How well do first-principles methods describe VO(PO4) (Pnma)?

Volume
- calculated, DFT (r2SCAN): 13.79 Å³/atom
- lab: 11.87 Å³/atom (diffraction)